According to optB88-vdW, Al1 Nb1 Ru2 (Fm-3m, No. 225) has a volume of 14.9 Å³/atom. As measured, Al1 Nb1 Ru2 (Fm-3m) has a volume of 14.43 Å³/atom (diffraction).
According to HSE06@PBE, Ge4 S1 Se3 (P21, No. 4) (uniaxial strain ∥ [010]: -1.2%) has a calculated smallest direct gap of 1.488 eV.
At the PET-OMat-S (machine-learned potential) level, N8 Sc7 Y1 (P4/mmm, No. 123) shows a volume of 12.0 Å³/atom.
According to PBE+D3(BJ), Cd2 Cl3 P3 Ti2 (C2/m, No. 12) has a bulk modulus of 38 GPa.
At the DFT-PBEsol level, Al5 Ti3 (Pmmm, No. 47) ((010) biaxial strain, ε∥ = +3%, ε⊥ = 0) shows a density of states within about 0.2 eV of the Fermi level of 0.637 states/eV per atom, an energy relative to the unstrained cell of 22.96 meV/atom and a mean in-plane stress, positive in tension of 7.274 GPa.
At the r2SCAN+rVV10 level, Hf1 S8 Zr3 (P-42m, No. 111) (remark: doubtful) shows a hole mass (harmonic mean over directions) of 1.546 m_e.
At the MACE-MPA-0 (machine-learned potential) level, Ge1 N2 O1 Si1 (Cm, No. 8) (under biaxial strain of -0.5% in the (001) plane) shows an energy relative to the unstrained cell of 0.595 meV/atom and a mean in-plane stress, positive in tension of -1.454 GPa.
At the r2SCAN+D3(BJ) level, zinc-blende aluminum antimonide shows a calculated smallest direct gap of 2.083 eV. In the lab, it shows a smallest direct gap of 2.27 eV (300 K).
At the SevenNet-l3i5 (machine-learned potential) level, Ni3 Pb1 Pt1 Si1 (P3m1, No. 156) shows a formation energy of -0.18 eV/atom.
At the PET-OMAD-S (machine-learned potential) level, W3Mo5 (C2/m) shows a volume of 15.5 Å³/atom.
According to MACE-MPA-0 (machine-learned potential), Al3PAs2 (P3m1) has an elastic constant C44 of 33.07 GPa, a Poisson's ratio (Hill average) of 0.314, a Vickers hardness (empirical estimate) of 5.620 GPa, a longitudinal speed of sound in a polycrystal of 6.518 km/s, a transverse speed of sound in a polycrystal of 3.394 km/s and an elastic Debye temperature of 401.0 K.
At the PBE+D3(BJ) level, trigonal tellurium (P3121, No. 152) (uniaxial strain ∥ [11-20]: +1%) shows a volume of 32.2 Å³/atom. In experiments on unstrained Te (P3121), the volume is 34.00 Å³/atom (diffraction).
According to DFT (LDA), C2 Si1 Zr1 (Cm, No. 8) has a hole mass (harmonic mean over directions) of 1.652 m_e.
At the r2SCAN+rVV10 level, B2 N3 Sc1 (Fmm2, No. 42) shows a calculated band gap of 1.16 eV.
At the DFT-PBE level, Al4 As6 Ga3 P1 (Cm, No. 8) (under biaxial strain of -1% in the (100) plane) shows a calculated band gap of 1.23 eV.
According to DFT (LDA), HfZr (P-6m2) (+3% biaxial strain in the (0001) plane) (remark: without LO-TO splitting) has a highest zone-center phonon frequency of 151 cm-1.
According to MACE-MPA-0+D3(BJ) (machine-learned potential), Zr3GeO8 (P-4m2) has a volume of 11.2 Å³/atom. Experiment gives Zr3GeO8 (I-42m) a volume of 10.91 Å³/atom (diffraction).
According to DFT-PBEsol, Al1 In3 N2 Sb2 (Cmm2, No. 35) (at 3 GPa) has a volume of 20.9 Å³/atom.
At the WC level, Ga4 W1 (Immm, No. 71) shows a density of states within about 0.2 eV of the Fermi level of 0.371 states/eV per atom.
At the PBE+D3(BJ) level, S1 Sb1 Sc1 Te2 (R3m, No. 160) shows a volume of 26.5 Å³/atom.
According to DFT-r2SCAN, K2PbAs2 (Ibam) has a volume of 35.5 Å³/atom.
According to DFT (LDA), Ag3 Li1 (Cmmm, No. 65) has a formation energy of -0.13 eV/atom.
According to DFT-PBEsol, Li1 Na1 S1 (P63/mmc, No. 194) has a bulk modulus of 33 GPa.
According to GW (G₀W₀@PBEsol), wurtzite GaP (P63mc) has a calculated band gap of 2.07 eV. Experimentally, GaP (wurtzite, P63mc) has a band gap of 2.13 eV (nanostructure, 4 K).
At the DFT-PBEsol level, Au4Al5Ga3 (P-42m) (remark: doubtful: it includes the strain energy of another functional's geometry) shows a formation energy of -0.38 eV/atom.
According to DFT-PBEsol, baddeleyite titanium dioxide has a mean electron effective mass of 1.83 m_e. When TiO2 (anatase, I41/amd) is measured, the electron mass is 1 m_e (single crystal).
According to DFT-PBEsol, B8 Cr1 W1 (C2/m, No. 12) (under biaxial strain of +2.4% in the (010) plane) has a density of states within about 0.2 eV of the Fermi level of 0.106 states/eV per atom, an energy relative to the unstrained cell of 21.82 meV/atom and a mean in-plane stress, positive in tension of 17.80 GPa.
At the DFT-PBEsol level, copper gallium sulfide (P3m1, No. 156) (under biaxial strain of -2% in the (0001) plane) shows a lattice constant a of 3.652 Å, a lattice constant c of 6.209 Å, a density of 4.572 g/cm³ and a longest distance from S to its first shell of neighbours of 2.361 Å. Experimentally, unstrained CuGaS2 (chalcopyrite, I-42d) has a density of 4.35 g/cm³.
According to GW (G₀W₀@LDA), zinc-blende beryllium selenide (uniaxial strain ∥ [111]: -2.4%) has a calculated band gap of 3.35 eV. In the lab, unstrained BeSe (adamantine, F-43m) shows a band gap of 4.3 eV (300 K).
At the HSE06@PBE level, InGaAlSb3 (Imm2) shows a calculated band gap of 0.89 eV.
According to r2SCAN+D3(BJ)-ATM, Nb1 O4 W1 (P-6m2, No. 187) has a density of states within about 0.2 eV of the Fermi level of 0.412 states/eV per atom.
At the DFT-PBEsol level, Br1 Ni3 P1 Sb2 (C2, No. 5) (uniaxial strain ∥ [100]: +1.5%) shows a lattice constant a of 11.24 Å, a lattice constant b of 7.773 Å, a lattice constant c of 7.871 Å, a density of 7.302 g/cm³, a mean distance to the nearest neighbour of 2.322 Å and a shortest distance from Br to its first shell of neighbours of 2.343 Å.